Simulation summary

r²SCAN+D3(BJ) run on WTe2 (Pmn2_1), 2D sheet, number of layers: 1 finished: work function = 4.61 eV [experiment: WTe2 (Pmn21): work function = 4.9 eV ((001) face, laser ARPES)]
AM05 run on (10-10)-oriented PdFe surface (R-3m), t_film = 6.3 Å finished: work function = 4.57 eV
WC run on (11-20)-oriented AlAg surface (P-6m2), t_film = 4.4 Å finished: work function = 4.24 eV
PBEsol run on (100)-oriented B11 AgTi surface, t_film = 7.2 Å finished: work function = 3.70 eV
PBEsol run on (11-20)-oriented ZnSiSb2 surface (R3m), t_film = 6.4 Å finished: work function = 4.81 eV
PBEsol run on (11-20)-oriented Ti2N surface (R-3m), t_film = 7.5 Å finished: work function = 3.29 eV
PBEsol run on (110)-oriented Pd4Pt2GeSi2 surface (Amm2), t_film = 5.2 Å finished: work function = 4.68 eV
PBE run on (100)-oriented W2Ti surface (C2/m), t_film = 11.8 Å finished: work function = 3.72 eV